DFT results

rhombohedral BiAgO₃ (No. 148), ε_[0001] = +1.2%, uniaxial; GGA-PBEsol; average volume per atom 14.5 Å³ per atom [experiment: unstrained BiAgO3 (R-3): volume 14.81 Å³/atom (diffraction)]
monoclinic TaTiC₂ (No. 10); PET-OMAD-S (machine-learned potential); average volume per atom 10.4 Å³ per atom
GaAl7 (Cmmm), -1% uniaxial strain along [010]; MACE-MPA-0 (machine-learned potential); average volume per atom 16.6 Å³ per atom
CuScW2O8 (P2); MACE-MPA-0 (machine-learned potential); average volume per atom 12.1 Å³ per atom
rhombohedral Nb₂LiKO₆ (No. 146); GGA-PBE; average volume per atom 13.1 Å³ per atom
CuPt-ordered InAs₀.₅Sb₀.₅ (No. 160); DFT-LDA; average volume per atom 30.1 Å³ per atom
monoclinic Mo₃WS₄Se₄ (No. 6), (001) plane strained biaxially by -3%; GFN1-xTB (tight binding) (remark: doubtful: it relaxed to a cell whose proportions differ from the given one's by over 8%); average volume per atom 17.6 Å³ per atom
rhombohedral MnGeO₃ (No. 161), at 2.5 GPa; PBEsol+U (remark: not the ground state); average volume per atom 10.0 Å³ per atom [experiment: MnGeO3 (Pbca) at ambient pressure: volume 12.20 Å³/atom (diffraction)]